Calculated properties

Task: estimate the HSE result for tetragonal Cs2NiSb2 [I4/mmm].
Answer: theoretical VBM–CBM gap 0.38 eV

Task: estimate the r²SCAN+rVV10 result for tetragonal Cs2CdI4 [I-42m].
Answer: mass per unit volume 4.51 g/cm3 and cohesive energy (E_coh) 2.56 eV atom⁻¹

Q: What does r²SCAN+rVV10 give for orthorhombic UTiC2 [Pnma]?
A: The V/N is 12.7 Å³ per atom.

Task: estimate the r²SCAN result for cubic Fe6NiGa [Fm-3m].
Answer: V/N 11.9 Å³ per atom

Task: estimate the r²SCAN+rVV10 result for tetragonal NaLuSi2O4(OH)4 [I-4].
Answer: ΔE_f -2.36 eV atom⁻¹

Q: What does r²SCAN give for CoPt [P63/mmc]?
A: The V/N is 13.4 Å³ per atom.
When CoPt (P4/mmm) is measured, the volume is 13.34 Å³/atom (diffraction).

Q: What does r²SCAN+rVV10 give for orthorhombic RaBaSiS4 [Pnma]?
A: The energy relative to competing phases is 15 meV per atom.

Task: estimate the r²SCAN result for orthorhombic NiCrS2Cl [Pnma].
Answer: V/N 17.4 Å³ per atom

Task: estimate the r²SCAN result for cubic elpasolite Cs2NaLaBr6.
Answer: ΔE_f -2.12 eV atom⁻¹

Task: estimate the r²SCAN+rVV10 result for tetragonal RbCu2TaO5 [P4/mmm].
Answer: highest magnetic moment on any atom 0.50 μ_B, net magnetization 0.00 T and energetic preference for ferromagnetism over the lowest-lying alternative ordering -79 meV per magnetic atom

Task: estimate the vdW-DF3-opt2 result for orthorhombic SrI2 [Pbcn].
Answer: theoretical VBM–CBM gap 3.85 eV

Task: estimate the AFQMC on cohesion (with the RPA's size correction) result for trigonal RbAlAsH [P3m1].
Answer: atomisation energy per atom calculated with AFQMC 2.99 eV atom⁻¹ and ratio of the correlation contribution to the total cohesive energy 38 %

Task: estimate the r²SCAN+U result for triclinic TiVF6 [P-1].
Answer: B_0 18 GPa

Task: estimate the r²SCAN+rVV10 result for trigonal EuRe2O8 [P-3m1].
Answer: V/N 15.9 Å³ per atom

Q: What does GGA-PBEsol give for rutile OsO2?
A: The magnetization M is 0.00 Bohr magnetons per atom.

Task: estimate the r²SCAN result for tetragonal CuAl3As2Se2 [P-4m2].
Answer: mass per unit volume 4.22 g/cm3, energy relative to competing phases 10 meV per atom and cohesive energy (E_coh) 3.86 eV atom⁻¹